Simulation summary

Task: estimate the SOGGA result for Sc4Co6InGa (No. 164).
Answer: average volume per atom 14.2 Å³ per atom

Task: estimate the r2SCAN result for Nb3MoCo2Cu2 (P4mm).
Answer: average volume per atom 14.3 Å³ per atom

Task: estimate the PET-OMAD-S (machine-learned potential) result for YTa2Ge2 (No. 139).
Answer: average volume per atom 19.0 Å³ per atom

Q: What does PET-OMat-S (machine-learned potential) give for Fe2PdMn6 (No. 12) (remark: not the ground state)?
A: The average volume per atom is 11.9 Å³ per atom.

Q: What does r2SCAN give for Ba3SrPt3 (R-3)?
A: The average volume per atom is 34.0 Å³ per atom.

Task: estimate the HSE06 result for K2NaYCl6 (No. 148).
Answer: average volume per atom 29.7 Å³ per atom

Task: estimate the PBEsol result for In2BiO2 (No. 69).
Answer: average volume per atom 18.7 Å³ per atom

Q: What does PBEsol give for PtNiF2 (No. 166)?
A: The average volume per atom is 15.3 Å³ per atom.

Task: estimate the r2SCAN result for Cd3Hg4STe6 (No. 8).
Answer: average volume per atom 33.9 Å³ per atom

Task: estimate the HSE06 result for CsRb3Mg4P4 (I4mm).
Answer: average volume per atom 27.5 Å³ per atom

Task: estimate the LDA result for BiAl2BO6 (No. 5).
Answer: average volume per atom 11.6 Å³ per atom

Q: What does r2SCAN give for V4Fe3CoPt2Ni6 (No. 5)?
A: The average volume per atom is 12.0 Å³ per atom.

Task: estimate the PBEsol result for BaSbAsP (Cm).
Answer: average volume per atom 28.4 Å³ per atom

Task: estimate the PBEsol result for Ir4PbGe3 (Pm).
Answer: average volume per atom 16.9 Å³ per atom

Q: What does PET-OMat-S (machine-learned potential) give for V2MoNi (No. 123)?
A: The average volume per atom is 13.4 Å³ per atom.

Task: estimate the PET-OMat-S (machine-learned potential) result for TbIr2Ge2 (No. 129).
Answer: average volume per atom 18.1 Å³ per atom

Task: estimate the MACE-MPA-0 (machine-learned potential) result for Ca8Pd5AuZn2 (No. 42).
Answer: average volume per atom 24.9 Å³ per atom

Task: estimate the r2SCAN result for titanium monoantimonide (No. 198).
Answer: average volume per atom 19.6 Å³ per atom
Experiment gives TiSb (P63/mmc) a volume of 22.91 Å³/atom (diffraction).

Task: estimate the r2SCAN+D3(BJ) result for BiSb5Se9 (P31m).
Answer: average volume per atom 27.9 Å³ per atom

Task: estimate the PBEsol result for cerium gallate (No. 167).
Answer: average volume per atom 11.5 Å³ per atom

Task: estimate the HSE06 result for HfGeO4 (P21212).
Answer: average volume per atom 10.6 Å³ per atom
In the lab, HfGeO4 (I41/a) shows a volume of 10.34 Å³/atom (diffraction).

Task: estimate the EAM (force field) result for MoPd2 (Cmcm).
Answer: average volume per atom 15.9 Å³ per atom

Q: What does r2SCAN+D3(BJ) give for ScAgTe2 (No. 113)?
A: The average volume per atom is 26.3 Å³ per atom.

Task: estimate the PBEsol result for HfTi3CN2 (P1).
Answer: average volume per atom 11.4 Å³ per atom

Q: What does PBEsol give for ScAlO3 perovskite (Pnma)?
A: The average volume per atom is 9.3 Å³ per atom.
In experiments on it, the volume is 9.30 Å³/atom (diffraction).

Task: estimate the r2SCAN result for CsK3H4S2Se2 (P1).
Answer: average volume per atom 26.8 Å³ per atom

Q: What does r2SCAN give for CdHgZn2S4 (I-4)?
A: The average volume per atom is 22.3 Å³ per atom.

Q: What does MACE-MPA-0 (machine-learned potential) give for FeCo4Ni2 (No. 160)?
A: The average volume per atom is 11.1 Å³ per atom.

Task: estimate the PBEsol result for LaAuAl (No. 44).
Answer: average volume per atom 22.7 Å³ per atom

Q: What does r2SCAN give for LaPt6Sb (P4/mmm)?
A: The average volume per atom is 17.7 Å³ per atom.

Task: estimate the r2SCAN result for dimolybdenum phosphide (No. 140).
Answer: average volume per atom 14.0 Å³ per atom

Q: What does PBEsol give for Y6CoBr10 (No. 2)?
A: The average volume per atom is 30.1 Å³ per atom.